Compound & Space group & Case & Method & Remark & Result & experiment \\
\hline
YLuInF7 & No. 38 & - & SevenNet-0 (machine-learned potential) & - & lowest optical phonon at the zone centre (negative if imaginary) -44.66 cm⁻¹ & - \\
InBr2Cl & No. 1 & - & HSE06+D3(BJ) & - & calculated band gap 4.11 eV & - \\
SrRuIrGa2 & No. 119 & - & r2SCAN+SOC & - & volume 19.2 Å³/atom & - \\
LaCrO3 & R-3c & - & PBEsol & not the ground state & lattice constant a 5.512 Å; lattice constant c 13.11 Å; density 6.901 g/cm³; mean distance to the nearest neighbour 2.050 Å & a = 5.53, c = 13.354 Å (diffraction); LaCrO3 (perovskite, Pnma): density = 6.74 g/cm³ \\
L12 Ni3Fe & - & - & r2SCAN & - & lowest optical phonon at the zone centre (negative if imaginary) 215.5 cm⁻¹ & - \\
CsMgAgTe2 & No. 119 & - & PET-OMat-S (machine-learned potential) & - & energy of formation -0.81 eV/atom & - \\
LiYTe2 & No. 156 & - & r2SCAN & - & hole mass (harmonic mean over directions) 0.385 m_e & - \\
NaLuO2 & No. 194 & +2% uniaxial strain along [1-100] & r2SCAN & - & static permittivity 14.5 & - \\
LaAlSi2 & No. 164 & - & SG4 & - & density of states within about 0.2 eV of the Fermi level 0.316 states/eV per atom & - \\
ScTiPt2 & No. 51 & - & HSE06 & - & energy of formation -1.18 eV/atom & - \\
Zr3S2Se4 & P-3m1 & - & LDA & - & volume 22.8 Å³/atom & - \\
Ca2C3 & No. 12 & - & PBEsol & - & volume 14.2 Å³/atom & - \\
Ba3In2O6 & No. 139 & -1% uniaxial strain along [110] & PBEsol & - & lowest optical phonon at the zone centre (negative if imaginary) 54.85 cm⁻¹; mean electronic relative permittivity 4.757; long-wavelength refractive index (mean over directions) 2.181 & - \\
ordered PbGeS0.5Te1.5 & No. 160 & +2.4% biaxial strain in the (0001) plane & HLE17 & - & calculated band gap 1.30 eV & - \\
RaPdI6 & No. 166 & - & LAK & - & energy of formation -1.01 eV/atom & - \\
SrPdIrGe2 & No. 119 & - & PET-OMat-S (machine-learned potential) & - & energy of formation -0.64 eV/atom & - \\
SrMn2Sb2 & No. 164 & -1% biaxial strain in the (0001) plane & r2SCAN & not the ground state; doubtful: it relaxed to a cell whose proportions differ from the given one's by over 8% & calculated band gap 0.00 eV & - \\
In5P2Sb3 & I-4m2 & - & PET-MAD-S 1.6 (machine-learned potential) & - & energy of formation -0.24 eV/atom & - \\
SiC & Imm2 & +2.25% biaxial strain in the (010) plane, other dimensions held & PBE0 & - & calculated band gap 1.94 eV & SiC (4H, P63mc): band gap = 3.28 eV (p-type) \\
MgPt2Zn2Ga2 & No. 166 & - & PBEsol & - & elastic constant C33 199.8 GPa; elastic constant C44 24.86 GPa; Poisson's ratio (Hill average) 0.358; longitudinal speed of sound in a polycrystal 4.153 km/s; transverse speed of sound in a polycrystal 1.954 km/s; elastic Debye temperature 261.5 K & - \\
ordered W1.5Mo1.5Sn0.5Ge0.5 & No. 146 & - & PET-MAD-S 1.6 (machine-learned potential) & - & lowest optical phonon at the zone centre (negative if imaginary) 101.1 cm⁻¹ & - \\
fcc Pd & - & -1.6% uniaxial strain along [111] & optB88-vdW & - & volume 15.2 Å³/atom & unstrained Pd (Fm-3m): volume = 14.75 Å³/atom (diffraction) \\
TiV2MoS6 & R3 & - & r2SCAN & - & density of states within about 0.2 eV of the Fermi level 0.704 states/eV per atom & - \\
Fe2RuZn3 & No. 123 & - & AM05 & - & net moment 0.87 μB/atom & - \\